Calculated properties

1. V3Sb2 (R-3m), -1% biaxial strain in the (0001) plane: MACE-MPA-0 (machine-learned potential) E_strain 2.388 meV per atom, average of the two in-plane principal stresses (tension taken as positive) -2.191 GPa
2. hcp cobalt, -0.8% biaxial strain in the (0001) plane: PW91 cell volume per atom 10.7 Å3/atom; vs measured: unstrained Co (P63/mmc): volume 11.08 Å³/atom (diffraction)
3. InB5N6 (P-62m): PET-OMAD-S+D3(BJ) (machine-learned potential) (remark: without LO-TO splitting) highest optical phonon frequency at Γ 1525 1/cm
4. wurtzite silicon carbide: HSE06@PBE calculated minimum vertical band gap 5.059 eV; vs measured: SiC (3C, F-43m): smallest direct gap 6.0 eV (298 K)
5. AlN (F-43m): PBEsol B0 201 GPa; vs measured: AlN (P63mc): bulk modulus 201 GPa (ceramic, hot pressed, 1% porosity)
6. Ag2Au7Sn2Bi (P3m1): PW91 (remark: doubtful: it includes the strain energy of another functional's geometry) ΔEf -0.02 eV per atom
7. cubic STO (Pm-3m), -1.5% uniaxial strain along [111]: SevenNet-l3i5 (machine-learned potential) E_strain 2.173 meV per atom, uniaxial stress (+ tensile, − compressive) -3.796 GPa
8. CuPt-ordered GaAs0.5Sb0.5 (R3m), +3% uniaxial strain along [0001]: LDA (remark: doubtful) density of states within about 0.2 eV of the Fermi energy 0.042 states/eV per atom